With mBEEF, we obtain for a Ce-on-La substitution in trigonal SrLaIr [P3m1, No. 156] (1 in 9) a density of states within about 0.4 eV of the Fermi level of 0.923 states/eV per atom. Calculations on neutral N in an interstitial position in rhombohedral Zr6CO [R32, No. 155] (32-atom cell) with r²SCAN yield a density of states within about 0.4 eV of the Fermi level of 0.741 states/eV per atom. With vdW-DF-C09, we obtain for a Se-on-Sn substitution in 4H-SnS2 [P6_3mc, No. 186] (12.5% Se) a theoretical widest gap near the Fermi level of 0.999 eV and a theoretical gap between filled and empty levels of 0.999 eV. Experimentally, undoped SnS2 (4-layer polytype, P63mc) has a band gap of 2.22 eV (optical absorption). Calculations on triclinic BaAs [P-1, No. 2] with GGA-PBEsol yield a density of states within about 0.4 eV of the Fermi level of 0.236 states/eV per atom. Calculations on a Ca-on-Sn substitution in pyrite-type SnO2 (1 in 16) with r²SCAN yield a net spin moment of the cell of 2 μB and a largest spin moment on one atom of 0.189 μB. With MACE-MPA-0 (machine-learned potential), we obtain for the (11-20) surface of CaIrGaAl [R3m] (12.8 Å film) a surface energy of 0.99 J/m2. With rVV10+SOC, we obtain for the (100) tetragonal BaGa surface [I4/mmm, No. 139] (7.3 Å film) (remark: doubtful: it includes the strain energy of another functional's geometry) a surface energy of 0.71 J/m2. With GGA-PBEsol, we obtain for O substituting for N in Hf3Zr3C4N2 [P-3m1] (1 in 6) a density of states within about 0.4 eV of the Fermi level of 0.200 states/eV per atom. With r²SCAN+rVV10, we obtain for neutral H in an interstitial position in trigonal TlMnSbI6 [P312, No. 149] (27-atom cell, from the pure elements) a formation energy of 1.34 eV. With r²SCAN, we obtain for a Gd-on-Y substitution (6-fold site) in hexagonal Y3InN2 [P6_3/mmc, No. 194] (1 in 18) a density of states within about 0.4 eV of the Fermi level of 0.342 states/eV per atom, a spin polarisation near the Fermi level of -0.39 %, a net spin moment of the cell of 7.161 μB and a largest spin moment on one atom of 6.995 μB. With HSE, we obtain for the (110) tetragonal W2IrRh surface [P4/mmm, No. 123] (7.7 Å film) a theoretical band gap of 0.00 eV. With SCAN, we obtain for monoclinic Sn3Ge7Si2 [C2, No. 5] a density of states within about 0.4 eV of the Fermi level of 0.060 states/eV per atom. Calculations on tetragonal Co2ZnAl3 [P4/mmm, No. 123] with SevenNet-0 (machine-learned potential) (remark: doubtful: it relaxed to a cell whose proportions differ from the given one's by over 8%; without LO-TO splitting) yield a highest zone-center phonon frequency of 344 cm-1. With r²SCAN, we obtain for a neutral Ti-on-Zr antisite (site 1 of 2) in rhombohedral Ti2Zr2MoC5 [R3m, No. 160] (40-atom cell) a density of states within about 0.4 eV of the Fermi level of 0.234 states/eV per atom. Calculations on the (001) low-temperature triclinic IrTe2 surface (8.5 Å film) with r²SCAN yield a work function of 4.99 eV. In experiments on IrTe2 (P-3m1), the work function is 5.3 eV (single crystal, (001) face, 298 K, photoemission secondary-electron edge). With HSE, we obtain for tetragonal Ge3Si2 [I4_1/amd, No. 141] a lattice constant a of 3.945 Å, a lattice constant c of 27.84 Å, a density of 4.202 g/cm³, a mean distance to the nearest neighbour of 2.401 Å and a shortest distance between two atoms other than H of 2.374 Å. With GGA-PBEsol, we obtain for orthorhombic YCuHf2N4 [Cmcm, No. 63] a bulk modulus of 216 GPa. With r²SCAN, we obtain for the (100) surface of Sc3PdO [I4/mcm] (9.0 Å film) a density of states within about 0.2 eV of the Fermi level of 0.837 states/eV per atom. Calculations on the (010) orthorhombic Fe5Si surface [Cmmm, No. 65] (11.8 Å film) with HSEsol yield a net magnetic moment of 2.23 μB/atom. With r²SCAN, we obtain for a (0001) film of Ca4Pt2Pd (about 8 Å thick (on the ordered crystal's own axes)) a density of states within about 0.2 eV of the Fermi level of 0.336 states/eV per atom. With DFT-LDA, we obtain for trigonal BaOsFeO6 [P312, No. 149] (remark: doubtful) a density of states within about 0.4 eV of the Fermi level of 0.544 states/eV per atom, a spin polarisation near the Fermi level of -34.75 % and a largest spin moment on one atom of 1.087 μB. With r²SCAN, we obtain for As substituting for Ga in chalcopyrite CuGaTe2 [I-42d] (1 in 8) a substitution energy of 1.95 eV. With v2-sregTM, we obtain for a (0001) slab of Au3Sb2 (about 8 Å thick) a density of states within about 0.2 eV of the Fermi level of 0.461 states/eV per atom. Calculations on the (11-20) surface of SrCaNiZn [R3m] (4.2 Å film) with GGA-PBEsol yield a density of states within about 0.2 eV of the Fermi level of 0.435 states/eV per atom.